First-principles data

TiW7 in P4/mmm, tetragonal by r2SCAN meta-GGA -> average interband ε_2 from 800 to 2500 nm 35.2, mean absorption cross section per unit volume of a small sphere in water at wavelengths from 700 to 1350 nm 4.3 μm² per μm³, mean absorption cross section per unit volume of a small sphere in water at wavelengths from 400 to 700 nm 11.7 μm² per μm³
Ca2CdSb2 in Pnma, orthorhombic by evGW0 from r²SCAN -> evGW0 direct band gap 0.95 eV
Pd5Se2 in C2/c, monoclinic by r2SCAN meta-GGA -> bulk modulus K 128 GPa
rhombohedral BaTiO3 by HSE06 hybrid DFT -> volume 12.9 Å3/atom; vs observed: volume = 12.85 Å³/atom (diffraction)
SmPdSb2 in P4/nmm, (103) surface by r2SCAN meta-GGA -> E_surf 0.81 J/m^2
Hf6CN5 in C2/m, monoclinic by r2SCAN meta-GGA -> theoretical energy gap 0.00 eV
Cu2HfIn in Fm-3m, cubic by r2SCAN meta-GGA -> volume 16.0 Å3/atom
In2TiO5 in Pnma, orthorhombic by HSE06 hybrid DFT -> ion-clamped dielectric constant 4.57, frequency of the lowest-lying optic mode at the zone centre 72 cm-1, maximum zone-center phonon frequency with LO-TO splitting 856 cm-1
In3AlP4 in I-42m, tetragonal by r²SCAN+rVV10 -> density 4.27 g/cm^3, energy relative to competing phases 2 meV per atom, cohesive energy per atom 3.68 eV per atom
Ag2BeSiS4 in I-4, tetragonal by HSE06 hybrid DFT -> theoretical energy gap 3.43 eV
InAl3P4 in P-43m, cubic by an optimally tuned hybrid (PBE-based, with a spin-orbit correction) -> min. direct gap minus E_g (optimally tuned hybrid DFT) 0.00 eV
Ca2CdZn2S5 in I-4m2, tetragonal by r2SCAN meta-GGA -> volume 24.8 Å3/atom
Sc3HfN4 in Cmmm, orthorhombic by the Boltzmann equation for a metal (r²SCAN, scaled by Ziman's formula, with PBEsol's spin-orbit correction) -> phonon contribution to the resistivity at 77 K from Ziman's formula with the r2SCAN functional and any spin-orbit coupling (SOC) correction 0.43 μΩ·cm
Ga4GeSb2Te in I-42m, tetragonal, carriers: holes by HSE06 with spin-orbit coupling where it matters, at 300 K -> valence-band DOS effective mass m_d* from HSE06 0.27 mₑ
BaSb2O6 in P-31m, trigonal, gap: HSE06, wavelength: 589, thickness: 500 by r²SCAN with independent particles and HSE06's gap, at long wavelengths -> static refractive index in the independent-particle approximation 1.78, independent-particle birefringence Δn in the long-wavelength limit 0.029
LaPd5 in P6/mmm by DFT (PBEsol) -> electrical resistivity at 300 K 38.1 μΩ·cm
Ti2FeSi2 in C2/m, monoclinic by optB88-vdW -> theoretical energy gap 0.00 eV
EuDyCuS3 in Pnma, orthorhombic by r²SCAN+rVV10 -> volume 20.8 Å3/atom
Cu2MgIn2S5 in C2, monoclinic, wavelength: 248 by HSE06 hybrid DFT -> refractive index n at 248 nm from the HSE06 band structure 2.71, birefringence at 248 nm from the HSE06 band structure 0.106
Ba2ZnP2 in Ibam, orthorhombic by r²SCAN+rVV10 -> enthalpy of formation -1.11 eV per atom
spinel CoMn2O4 by HSE06 hybrid DFT -> birefringence at 193 nm from the HSE06 band structure 0.152, refractive index n at 193 nm from the HSE06 band structure 2.31
InCrTeO6 in P321 by r2SCAN meta-GGA (remark: the magnetic order is undecided) -> maximum magnetic moment on an individual atom 2.42 Bohr magnetons, magnetisation μ_0M 0.11 T, FM stabilisation energy against the most favourable competing order -4 meV per magnetic atom
ilmenite-type LiAsO3 by Meep, on r²SCAN with the gap of HSE06 -> efficiency of one zone of a flat lens at a wavelength of 365 nm 40.7 %
LaCoGe in P4/nmm, tetragonal by r2SCAN meta-GGA -> modulus of rigidity 35 GPa, Young's modulus 87 GPa